1. zinc-blende copper(I) bromide: HSEsol volume per atom 22.2 Å³/atom [expt.: volume 23.09 Å³/atom (diffraction)]
2. Rb2SeCl4I2 (I4/mmm): DFT-r2SCAN volume per atom 33.5 Å³/atom
3. MoP (P-6m2), +1.5% biaxial strain in the (11-20) plane: DFT-r2SCAN volume per atom 14.7 Å³/atom [expt.: unstrained MoP (P-6m2): volume 14.35 Å³/atom (diffraction)]
4. NiAs-type NbS (P63/mmc), +3% biaxial strain in the (10-10) plane: MACE-MPA-0 (machine-learned potential) volume per atom 16.1 Å³/atom [expt.: unstrained NbS (P63/mmc): volume 15.42 Å³/atom (diffraction)]